Formula & Space group & lab value & Theory & c [Å] \\
\hline
CaC2-type barium acetylide & - & a = 4.39, c = 7.04 Å (tetragonal CaC2 type) & PBE & 7.237 \\
hexagonal manganese monoarsenide & - & a = 3.72, c = 5.71 Å (NiAs type (B8)) & PBEsol & 5.287 \\
tetragonal tin tetrafluoride (SnF$_4$) & I4/mmm, tetragonal & a = 4.048, c = 7.93 Å (SnF4 type) & PBE & 8.810 \\
hexagonal rhenium diboride & P6$_3$/mmc, hexagonal & a = 2.9, c = 7.478 Å (hexagonal, powder) & r2SCAN & 7.462 \\
LiBaB9O15 & R-3c & a = 10.964, c = 17.033 Å (293 K, diffraction) & PBE & 17.245 \\
Sr-åkermanite (Sr2MgSi2O7) & P-421m & a = 8.01, c = 5.164 Å (powder X-ray diffraction) & r2SCAN & 5.159 \\
hexagonal Fe$_2$BP$_3$O$_{12}$ & P6$_3$/m, hexagonal & a = 8.031, c = 7.409 Å (293 K, diffraction) & PBEsol & 7.440 \\
trigonal magnesium dibromide (MgBr$_2$) & P-3m1, trigonal & c = 6.296 Å (CdI2 type) & r2SCAN & 6.537 \\
hcp scandium & - & a = 3.308, c = 5.265 Å (hcp, 293 K) & r2SCAN & 5.337 \\
AlB2-type TaB2 & P6/mmm & a = 3.088, c = 3.226 Å (hexagonal) & r2SCAN & 3.307 \\
chalcopyrite silver aluminum disulfide & - & a = 5.707, c = 10.28 Å (chalcopyrite, 298 K) & r2SCAN & 10.351 \\
Ni3Ti-type TiPd$_3$ & - & a = 5.489, c = 8.964 Å (DO24) & PBEsol & 8.933 \\